First-principles data

## cubic Pt₆ZnSn (Fm-3m)
PET-OMAD-S (machine-learned potential) results
G_VRH: 70.55 GPa
polycrystalline Young's modulus (Hill): 191.4 GPa
highest Γ-point phonon frequency of the simulation cell: 199.5 cm⁻¹
alloy formation enthalpy from the Pm-3m parent compounds Pt₃Sn and Pt₃Zn: -6.392 meV per atom
VRH Poisson's ratio: 0.357
speed of sound (longitudinal, polycrystalline): 4.147 km/s

## hexagonal W₂CSi (P-6m2)
PET-OMAD-S (machine-learned potential) results
G_VRH: 158.5 GPa
polycrystalline Young's modulus (Hill): 400.3 GPa
C11: 429.3 GPa
C12: 205.7 GPa
C13: 195.7 GPa
C33: 479.2 GPa

## tetragonal LuAg₂ (I4/mmm)
PET-OMAD-S (machine-learned potential) results
G_VRH: 34.70 GPa
polycrystalline Young's modulus (Hill): 92.15 GPa
C11: 109.0 GPa
C12: 85.26 GPa
C13: 67.53 GPa
C33: 146.8 GPa

## antifluorite potassium sulfide
PBEsol results
G_VRH: 10.03 GPa
polycrystalline Young's modulus (Hill): 25.82 GPa
C11: 36.13 GPa
C12: 12.15 GPa
C44: 8.91 GPa

## antifluorite lithium telluride (Fm-3m)
PET-OMAD-S (machine-learned potential) results
G_VRH: 15.36 GPa
polycrystalline Young's modulus (Hill): 38.85 GPa
C11: 43.76 GPa
C12: 19.42 GPa
C44: 17.94 GPa
VRH Poisson's ratio: 0.265

## tetragonal Ti₂NbAl₅ (P4/mmm)
PET-OMAD-S (machine-learned potential) results
G_VRH: 71.07 GPa
polycrystalline Young's modulus (Hill): 174.7 GPa
C11: 172.2 GPa
C12: 88.89 GPa
C13: 65.46 GPa
C33: 183.1 GPa

## magnesium oxide, +4.5% [110]/[001] shear strain
PBEsol results
G_VRH: 124.3 GPa
polycrystalline Young's modulus (Hill): 295.4 GPa
energy relative to the unstrained structure: 8.531 meV per atom
shearing stress: 6.489 GPa
VRH Poisson's ratio: 0.188
observed: unstrained MgO (Fm-3m): shear modulus = 128 GPa, Young's modulus = 310 GPa (ceramic, 298 K); unstrained MgO (rock salt, Fm-3m): Poisson's ratio = 0.184 (293 K, Hill average of single-crystal constants, resonance)

## tetragonal Zn₂TeSe (P-4m2)
PBEsol results
G_VRH: 25.18 GPa
polycrystalline Young's modulus (Hill): 65.59 GPa
highest Γ-point phonon frequency of the simulation cell: 195.9 cm⁻¹
alloy formation enthalpy from the F-43m parent compounds ZnSe and ZnTe: 22.82 meV per atom
VRH Poisson's ratio: 0.303
speed of sound (longitudinal, polycrystalline): 3.994 km/s

## hexagonal cadmium sulfide (P6₃mc)
PET-OMAD-S (machine-learned potential) results
G_VRH: 16.40 GPa
polycrystalline Young's modulus (Hill): 45.10 GPa
C11: 83.62 GPa
C12: 52.94 GPa
C13: 43.94 GPa
C33: 93.60 GPa
observed: CdS (hexagonal, P63mc): shear modulus = 15 GPa (polycrystal, 293 K), Young's modulus = 42 GPa (293 K, polycrystal average from single-crystal data)

## cubic barium chloride
PBEsol results
G_VRH: 12.94 GPa
polycrystalline Young's modulus (Hill): 34.41 GPa
C11: 56.19 GPa
C12: 22.42 GPa
C44: 10.82 GPa

## zinc-blende titanium carbide (F-43m)
PBEsol results
G_VRH: 33.97 GPa
polycrystalline Young's modulus (Hill): 95.67 GPa
C11: 194.8 GPa
C12: 163.2 GPa
C44: 56.26 GPa
observed: TiC (Fm-3m): Young's modulus = 430 GPa (298 K); TiC (face centered cubic, Fm-3m): shear modulus = 186 GPa

## rock-salt LiBr (Fm-3m)
PET-OMAD-S (machine-learned potential) results
G_VRH: 19.05 GPa
polycrystalline Young's modulus (Hill): 47.12 GPa
C11: 53.90 GPa
C12: 17.79 GPa
C44: 19.74 GPa
VRH Poisson's ratio: 0.237
observed: shear modulus = 15.02 GPa (NaCl structure, polycrystal, 298 K, Voigt-Reuss-Hill average of single-crystal constants, from single-crystal elastic constants), Young's modulus = 37.67 GPa (NaCl structure, polycrystal, 298 K, Voigt-Reuss-Hill average of single-crystal constants, from single-crystal elastic constants), C11 = 39.4 GPa (300 K), C12 = 18.8 GPa (single crystal, 298 K), C44 = 19.1 GPa (rock salt, single crystal), Poisson's ratio = 0.253 (rock salt, 295 K, Hill average of single-crystal elastic constants, ultrasonic pulse)

## NbP (I41md), at 12 GPa
PBEsol results
G_VRH: 126.4 GPa
polycrystalline Young's modulus (Hill): 324.9 GPa
C11: 413.0 GPa
C12: 217.9 GPa
C13: 176.0 GPa
C33: 327.1 GPa
observed: NbP (tetragonal non-centrosymmetric, I41md) at ambient pressure: C11 = 350 GPa (single crystal, 77 K, ultrasound pulse-echo); NbP (tetragonal, I41md) at ambient pressure: C33 = 280 GPa (1.8 K, ultrasound pulse-echo with density)

## cubic LuTl₃ (Pm-3m)
PBEsol results
G_VRH: 16.78 GPa
polycrystalline Young's modulus (Hill): 45.80 GPa
C11: 71.81 GPa
C12: 48.75 GPa
C44: 21.58 GPa
VRH Poisson's ratio: 0.365

## TaCoNiAl (P4mm)
SevenNet-0 (machine-learned potential) results
G_VRH: 51.97 GPa
polycrystalline Young's modulus (Hill): 142.3 GPa
C11: 218.4 GPa
C12: 153.0 GPa
C13: 161.2 GPa
C33: 253.8 GPa

## diamond cubic Si (Fd-3m)
PBE results
G_VRH: 62.21 GPa
polycrystalline Young's modulus (Hill): 151.3 GPa
C11: 152.7 GPa
C12: 57.04 GPa
C44: 74.15 GPa
observed: shear modulus = 65 GPa, Young's modulus = 163 GPa (single crystal, listed for {111} crack plane), C11 = 165.7 GPa (single crystal, 293 K, ultrasonic), C12 = 65 GPa (cubic, single crystal), C44 = 79.5 GPa (diamond cubic, single crystal, 300 K, picosecond acoustics phonon imaging)